Q: What does PBEsol give for AuSiAs [R3m]?
A: The calculated smallest direct gap is 1.145 eV.

Task: estimate the r²SCAN result for BaSrPdSi [#160].
Answer: ab-plane electron-phonon resistivity at room temperature 40.37 μΩ cm, phonon-induced electrical resistivity in the c direction at room temperature 505.0 μΩ cm, dimensionless electron–phonon coupling λ_el-ph 0.332 and electron mean free path at room temperature 6.927 nm

Q: What does WC give for Y₅Si₂O₁₂ [#12] (remark: doubtful: it includes the strain energy of another functional's geometry)?
A: The ΔE_f is -3.4 eV/atom.

Q: What does r2SCAN+rVV10 give for Ge₂Bi₂Se₅ [#160] (remark: doubtful: the gap is so narrow that the bands may be crossed or inverted)?
A: The calculated E_gap is 0.1 eV.

Q: What does r²SCAN give for In₃Al₂P₃As₂ [#44]?
A: The calculated E_gap is 1.5 eV.

Q: What does PET-MAD-S 1.6 (machine-learned potential) give for InGa5AlSb7 [R3m]?
A: The C44 is 23.01 GPa, the Poisson's ratio (Voigt–Reuss–Hill average) is 0.266, the Vickers hardness predicted by an empirical model is 3.965 GPa, the v_L (polycrystal) is 3.929 km s⁻¹, the S-wave velocity of the polycrystalline material is 2.218 km s⁻¹ and the θ_D from elastic constants is 236.8 K.

Q: What does r²SCAN give for Zn₄InGaO₇ [#194]?
A: The static dielectric constant ε_0 is 10.

Task: estimate the r²SCAN result for In₃AlAsSb₃ [#160] (remark: without LO-TO splitting).
Answer: maximum zone-center phonon frequency (no LO-TO splitting) 315 1/cm

Task: estimate the HSEsol result for Co2FePd5 [I4/mmm].
Answer: net magnetization 1.2 Bohr magnetons per atom

Q: What does HLE16 give for Rb₃YI₆ [#148] (remark: doubtful)?
A: The hole eff. mass (directional harmonic avg.) is 1.857 m_0.

Task: estimate the OFR2 result for K2S [P42/mnm].
Answer: average volume per atom 39 Å³/atom
Experiment gives K2S (Fm-3m) a volume of 33.65 Å³/atom (diffraction).

Task: estimate the r²SCAN result for BNbO₄ [#216] ((001) in-plane biaxial strain of +2%, no out-of-plane cell relaxation).
Answer: static dielectric constant ε_0 6

Q: What does PBEsol give for AgAuZnSiTe4 [I-4]?
A: The ΔE_f is -0.1 eV/atom.

Q: What does HSE06 give for W2AgRh [Pmm2]?
A: The DOS within ~0.2 eV of E_F is 0.486 states/eV per atom, the mean carrier speed at the Fermi energy is 5.333 10⁵ m/s, the modulus of rigidity (Hill average) is 98.17 GPa, the VRH Young's modulus is 262.2 GPa, the Poisson's ratio (Voigt–Reuss–Hill average) is 0.336 and the v_L (polycrystal) is 5.008 km s⁻¹.

Q: What does HSE06 give for Sc₂TiRu₃Si₃ [#38]?
A: The ΔE_f is -1.1 eV/atom.

Q: What does r²SCAN give for La₂PtGa [#38]?
A: The bulk modulus B_0 is 67 GPa.